cubic scandia was studied in AM05, where its elastic constant C33 equals 277 GPa, its elastic constant C44 equals 88.2 GPa and its elastic constant C66 equals 88.2 GPa. δ-aluminium oxyhydroxide (space group Pmn2$_{1}$) was studied in revTPSS, where its elastic constant C33 equals 335 GPa, its elastic constant C44 equals 153 GPa and its elastic constant C66 equals 119 GPa. diopside (calcium magnesium metasilicate) (space group C2/c) was studied in LAK, where its elastic constant C33 equals 290 GPa, its elastic constant C44 equals 86.8 GPa and its elastic constant C66 equals 79.6 GPa. pyrochlore yttrium dititanate was studied in optB86b-vdW, where its elastic constant C33 equals 345 GPa, its elastic constant C44 equals 100 GPa and its elastic constant C66 equals 100 GPa. In the lab, Y2Ti2O7 (Fd-3m) shows a C44 of 97.18 GPa (single crystal, resonant ultrasound spectroscopy).